## NbTa3Co7Cu in P3m1, +4.5% shear strain between [1-100] and [0001]
MACE-MPA-0 (machine-learned potential) results
strain energy Es: 3.350 meV per atom
tangential stress: 1.873 GPa

## SrPd4O8 in #166, (0001) biaxial strain, ε = +1.5%
r²SCAN results
strain perpendicular to the (0001) plane: -1.743 %

## Ti5S4Se6 in #8, Cm atomic arrangement with 50% mixed pairs
TM results
remark: doubtful: it includes the strain energy of another functional's geometry
energy per atom referenced to the C2/m-ordered phase with 53% unlike pairs: 0.648 meV per atom

## Mn2Ga2Si in #164
PET-OMat-S (machine-learned potential) results
ΔHf: -0.17 eV/atom

## In7Pb5 in #25, under biaxial strain of +2.25% in the (001) plane, other dimensions fixed
HSE06 results
calculated bandgap energy: 0.00 eV

## Ru3Cu2 in #166
HSE06 results
calculated bandgap energy: 0.00 eV

## Ca2PtO4 in #65
MACE-MPA-0 (machine-learned potential) results
bulk modulus B0: 97 GPa

## Ca2V3O8 in C2/m, -0.75% biaxial strain in the (001) plane
HSE06 results
net magnetic moment μ: 0.23 Bohr magnetons per atom

## BaFePtO6 in #163, in the BaRuPtO6 lattice
r²SCAN results
net magnetic moment μ: 0.22 Bohr magnetons per atom

## Co6PtNi in C2/m
PBEsol results
net magnetic moment μ: 1.39 Bohr magnetons per atom

## Au5In in R32
AM05 results
atomic volume: 17.9 Å3/atom

## VHf2NbO8 in #35
r²SCAN results
unit-cell parameter a: 6.690 Å
lattice parameter b: 6.728 Å
lattice parameter c: 6.269 Å
ρ: 7.401 g/cm^3
mean NN distance: 2.007 Å

## NbIr2Co in #38
MACE-MPA-0 (machine-learned potential) results
VRH shear modulus G: 136.2 GPa
Young's modulus E in the Hill approximation: 354.2 GPa
νH: 0.300
vL (polycrystal): 5.527 km s⁻¹
aggregate shear-wave velocity VS: 2.955 km s⁻¹
Debye temperature from elastic wave velocities: 405.1 K

## Fe3Pt4Si in #139
PBEsol results
aggregate shear-wave velocity VS: 2.360 km s⁻¹
Debye temperature from elastic wave velocities: 331.5 K

## Pb2CuO2ClBr in #107
PBEsol+D3(BJ) results
DOS near EF (about ±0.2 eV): 0.164 states/eV per atom

## BN in F-43m, +1% biaxial strain in the (111) plane
GFN1-xTB (tight binding) results
atomic volume: 6.0 Å3/atom
experimental value: unstrained BN (F-43m): volume = 5.91 Å³/atom (diffraction)

## Hf8SiC3 in #166
PBEsol results
DOS near EF (about ±0.4 eV): 0.498 states/eV per atom

## TiSnPtSe6 in P312, at 2 GPa
r2SCAN+rVV10 results
unit-cell parameter a: 6.357 Å
lattice parameter c: 5.880 Å
ρ: 6.742 g/cm^3
mean NN distance: 2.546 Å
d_min(Ti–first shell): 2.574 Å
distance from Ti to its farthest first-shell neighbor: 2.574 Å

## Cu8AgAu in #10
EAM (force field) results
VRH shear modulus G: 23.19 GPa
Young's modulus E in the Hill approximation: 65.44 GPa
νH: 0.411
vL (polycrystal): 3.875 km s⁻¹
aggregate shear-wave velocity VS: 1.506 km s⁻¹
Debye temperature from elastic wave velocities: 215.1 K

## Pt3Sn in Fm-3m
OFR2 results
DOS near EF (about ±0.2 eV): 0.451 states/eV per atom
avg. Fermi velocity vF: 7.885 10⁵ m/s

## Mg6PbO8 in #225
PBEsol results
ΔHf: -2.34 eV/atom

## Ge10Sn3SiC2 in #8
GFN1-xTB (tight binding) results
atomic volume: 21.8 Å3/atom

## TaCo2Ni in #119
SOGGA results
calculated bandgap energy: 0.00 eV

## Zr2Nb2Ta4SiGe3 in I4mm, +1.6% uniaxial strain along [001], other dimensions held
PET-OMAD-S (machine-learned potential) results
strain energy Es: 4.298 meV per atom
applied uniaxial stress (σ > 0 for tension): 4.923 GPa